O (Fmmm)
functional: r2SCAN+rVV10
atomic volume: 13.7 Å3/atom

Zn₂Pd₃Mg (P4/mmm)
functional: r²SCAN
atomic volume: 14.5 Å3/atom

Ru₃Mn₃V₂ (R3m)
functional: r²SCAN
atomic volume: 13.5 Å3/atom

Co₂YB₂ (I4/mmm)
functional: r²SCAN
atomic volume: 11.8 Å3/atom
experiment: volume 11.84 Å³/atom (diffraction)